| Compound | Symmetry | System | measured | Functional | Remark | Result |
|---|---|---|---|---|---|---|
| AuLaO3 | Pbcm | - | volume 15.02 Å³/atom (diffraction) | r²SCAN | - | average volume per atom 15.1 A^3/atom |
| Na3B3As2O9 | P21/c | - | - | r2SCANh | - | static dielectric constant 16.3 |
| GdVO4 | I41/amd | temperature: 300 | thermal conductivity 8.5 W/(m K) (in the basal plane, 295 K, quasi-one-dimensional flash method), thermal conductivity 10.5 W/(m K) (along c, 295 K, quasi-one-dimensional flash method) | HSE06 | without scattering by spins | lattice thermal conductivity along the most conductive direction at 300 K from the Boltzmann transport equation with HSE06 8.92 W/m-K; isotopically pure mean κ_L at 300 K (HSE06, BTE) 7.72 W/m-K; κ_lat (a axis, 300 K, HSE06 BTE) 7.07 W/m-K; lattice thermal conductivity along the b axis at 300 K from the Boltzmann transport equation with HSE06 7.07 W/m-K; HSE06 lattice thermal conductivity κ_lat in the c direction at 300 K from the phonon Boltzmann equation 8.92 W/m-K |
| Ti3CN2 | Immm | - | - | revTPSS | - | ρ 5.26 g/cc; DOS(E_F) 0.36 per eV per atom |
| CaSnN2 | Pna21 | - | - | a photodiode's simulation (drift-diffusion, with HSE06's gap and AMSET on r2SCAN's bands) | - | photodiode 3 dB bandwidth 8.45 GHz; bandwidth × quantum efficiency 8.45 GHz; saturation current density J_sat 541.5 A/cm²; quantum efficiency at a wavelength of 248 nm 100 % |
| CrMn2SbO6 | R3 | - | - | r2SCAN+U | - | total magnetic moment per atom 0.00 μB/atom |
| Nb2CrMg2O8 | C2/c | - | - | HSE06 | - | calculated minimum direct energy gap 0.87 eV |
| Cs2LiNbSe4 | Fddd | - | - | r²SCAN | - | high-frequency dielectric constant ε_∞ (r2SCAN) 3.93 |
| NbIBr2Cl | C2/m | - | - | r2SCAN+rVV10 | - | maximum directional lattice thermal conductivity at 300 K from the Boltzmann transport equation with r2SCAN 3.43 W/m-K |
| Ru2BiO7 | I212121 | - | - | r²SCAN | - | highest magnetic moment on any atom 1.12 μB; net magnetization 0.00 T; modulus of the electron spin polarization P(E_F) 0.00 %; energy advantage of parallel spin alignment over the best alternative arrangement -63 meV per magnetic atom |
| D019 Ir3W | - | - | - | r2SCAN, for the best-conducting or the mean polarisation | above a zero of ε1 at 1.02 eV that is too damped to count | first plasmon energy E_p (best-conducting or mean polarisation) 13.88 eV |
| Ti6C2N | P42/mnm | - | - | r²SCAN | - | ρ_ph(300 K) along the best-conducting direction (r2SCAN, SOC-corrected where applicable) 21.30 uOhm cm |
| CCl2F2 (CFC-12) | Fdd2 | - | - | HSE06 | - | calculated minimum direct energy gap 7.23 eV |
| Cu2Sr4O7 | C2/m | - | - | r2SCAN+U | - | bulk modulus 77 GPa |
| In3CuP2Te2 (001) | P-4m2 | - | - | r2SCAN+rVV10 | - | VBM depth below vacuum 5.66 eV |
| GeSi3Te4 | R3m | - | - | r2SCAN+rVV10 | - | formation energy 0.17 eV per atom |